Calculations on a neutral vacancy on the nitrogen sublattice (site 4 of 5) in In2B3N5 [Cm, no. 8] (30-atom cell, from the pure elements) with HSE06 (remark: doubtful: it includes the strain energy of another functional's geometry) yield a formation enthalpy of 0.87 eV.
With r2SCAN+rVV10, we obtain for V4Nb2MoWTe16 [Amm2] (remark: doubtful: the cells may be in different spin or electronic states, so their differences needn't come from the stated change) a magnetic moment per atom of 0.16 μ_B/atom.
Calculations on a (110)-oriented surface of Sr2Pb [Pnma, no. 62] (9.1 Å film) with PBEsol yield a surface formation energy of 0.60 J m-2.
Calculations on a neutral indium interstitial in Ir4InSe8 [I-4m2, no. 119] (26-atom cell) with HSE06 yield a near-Fermi-level density of states (DOS, window half-width ≈ 0.4 eV) of 0.123 states/eV per atom.
Experimentally, undoped Ag2CdGeS4 (orthorhombic, Pna2_1, Pna21) has a band gap of 2.32 eV. With DD-r2SCANH, we obtain for tungsten replacing silver in Ag2CdGeS4 [Pmn21, no. 31] (1 in 8) a calculated widest band gap in the vicinity of the Fermi level of 0.759 eV, a calculated energy of the lowest unoccupied state relative to the highest occupied state of 0.759 eV, a total magnetic moment per cell of 1 μ_B and a largest local magnetic moment (spin contribution) of 0.743 μ_B.
Calculations on the (010) surface of Sc6Sb3AsSe2 [C2/m] (11.8 Å film) with HSE06 yield a vacuum work function of 3.60 eV.
Calculations on BaSbP2 [C2/m, no. 12] with MACE-MPA-0 (machine-learned potential) yield a Debye temperature (elastic) of 198.5 K.
With MS0, we obtain for bromine replacing oxygen in La2C2N4O [C2/c, no. 15] (1 in 6) a calculated widest band gap in the vicinity of the Fermi level of 2.116 eV and a calculated energy of the lowest unoccupied state relative to the highest occupied state of 1.003 eV.
With BEEF-vdW, we obtain for FeCo4 [R-3m, no. 166] a near-Fermi-level density of states (DOS, window half-width ≈ 0.2 eV) of 1.085 states/eV per atom, a DOS spin polarization near EF of -74.37 % and a largest local magnetic moment (spin contribution) of 2.636 μ_B.
With r2SCAN, we obtain for a (010)-oriented surface of Cd4HgS4Te [Imm2, no. 44] (8.5 Å film) an electron affinity (EA) of 4.35 eV.
With PET-OMAD-S (machine-learned potential), we obtain for SrRuSi2 [P21/m] a compression modulus of 102 GPa.
Experimentally, undoped Ag2ZnSiS4 (Pc) has an optical gap of 3.28 eV (at an unstated temperature, by diffuse reflectance spectroscopy). Calculations on selenium replacing sulfur (site 2 of 4) in wurtz-kesterite Ag2ZnSiS4 (1 in 16) with M06-2X yield a calculated widest band gap in the vicinity of the Fermi level of 5.477 eV and a calculated energy of the lowest unoccupied state relative to the highest occupied state of 5.477 eV.
With r2SCAN+SOC, we obtain for a (110)-oriented surface of Sn2HgS3 [I4/mmm, no. 139] (11.5 Å film) a calculated Eg of 0.63 eV.
Calculations on BaGe7As6P6 [P-1, no. 2] with r2SCAN yield a cell volume per atom of 23.2 Å³ per atom.
Calculations on a (110)-oriented surface of InAl2As3 [Cmc21, no. 36] (12.3 Å film) with WC (remark: doubtful: it includes the strain energy of another functional's geometry) yield a surface formation energy of 0.65 J m-2.
Calculations on a (010)-oriented surface of Pd8AgZn2 [Immm, no. 71] (10.3 Å film) with LDA yield a vacuum work function of 5.27 eV.
Calculations on the (010) surface of Ba4SbBr5 [C2/m] (7.4 Å film) with HSE06 yield a calculated Eg of 1.39 eV.
With PBEsol, we obtain for arsenic replacing silicon (site 3 of 9) in SnSi3 [P3m1, no. 156] (1 in 27) a substitution energy E_sub of 0.02 eV.
With PBEsol, we obtain for InFe3Ir4O14 [R-3m, no. 166] (remark: not the ground state) a formation energy per atom of -0.94 eV per atom.
With MACE-MPA-0 (machine-learned potential), we obtain for a (110)-oriented surface of MoFe4 [I4/m, no. 87] (13.5 Å film) a surface formation energy of 3.00 J m-2.
In experiments on undoped AgAlO2 (Pna21), the band gap is 2.83 eV. With DSH, we obtain for Nb substituting for Al in AgAlO2 [P63/mmc] (1 in 8) (remark: doubtful) a calculated widest band gap in the vicinity of the Fermi level of 1.688 eV.
With r2SCAN, we obtain for BeHg5Te6 [Cm, no. 8] a unit-cell edge length a of 7.836 Å, a cell length b of 13.61 Å, a c lattice constant of 7.848 Å, a D_calc of 7.472 g/cc, an average nearest-neighbor distance of 2.678 Å and an angle between the a and c axes of the conventional cell of 109.3 °.
With r2SCAN, we obtain for germanium replacing silicon (next to 1 Ni, 1 Si and 7 Zr) in Zr3NiSi3 [C2/m, no. 12] (8.33% Ge) a unit-cell edge length a of 9.872 Å, a cell length b of 3.856 Å, a c lattice constant of 12.97 Å, an average distance from the dopant site to its 9 nearest neighbors of 2.732 Å and a volume change per atom of 0.428 %.
Calculations on a neutral Mo vacancy in MoCuAl4 [I4/mmm] (24-atom cell) with r2SCAN yield a near-Fermi-level density of states (DOS, window half-width ≈ 0.4 eV) of 0.331 states/eV per atom.